Within r2SCAN+rVV10, ThOSe (P4/nmm) is found to have an energy of formation of -3.3 eV/atom.
tetragonal LaMgSnF (P4/nmm) (ion: Mg, by: vacancy) was studied in the learned potential PET-MAD (on structures that it relaxed and DFT didn't), where its migration barrier for Mg by vacancies, by a learned potential equals 0.51 eV.
Measurements on GeTe (Fm-3m) find a volume of 27.16 Å³/atom (diffraction). orthorhombic germanium(II) telluride (Pnma) was studied in r2SCAN+D4, where its volume equals 29 Å³/atom.
When Cd2P2O7 (P-1) is measured, the volume is 12.12 Å³/atom (292 K, diffraction). Within r2SCAN+rVV10, monoclinic cadmium diphosphate (C2/m) is found to have a volume of 12 Å³/atom.
Within r2SCAN+rVV10, trigonal CdTaAsO6 (P312) is found to have a density-of-states mass of the electrons of 0.44 mₑ, an electron mass in the lightest direction of 0.36 mₑ, an electron mass in the heaviest direction of 0.70 mₑ, an electrons' distance to the next band at their edge of 2.27 eV, a density-of-states mass of the holes of 8.96 mₑ and a hole mass in the lightest direction of 1.51 mₑ.
tetragonal Ba3Mo4Ru2P6 (I4/mmm) was studied in GGA-PBE, where its energy of formation equals -0.8 eV/atom.
trigonal Mn3Ni4Sb3 (P3m1) was studied in r2SCAN meta-GGA, where its energy of formation equals -0.3 eV/atom.
The (001) surface of tetragonal BaRh2Ge2 (I4/mmm) (another termination) was studied in GGA-PBE, where its surface energy equals 0.8 J/m2.
monoclinic Ca2SmNi2 (C2/m) was studied in GGA-PBEsol (remark: 4f moments left out), where its net moment equals 0.0 μB/atom.
Within r2SCAN meta-GGA, the (11-20) surface of rhombohedral Ba2Pd3Tl (R-3m) is found to have a surface energy of 0.4 J/m2.
Within r2SCAN meta-GGA, the (001) surface of monoclinic PtRhO2N (P21/c) is found to have an ionization energy of 5.3 eV.
A Be substitutional on Al (Be_Al) in orthorhombic Al5As4P (Cmc21) was studied in r2SCAN, against HSE06's band edges, where its defect's donor level, below the conduction-band bottom equals 2.44 eV.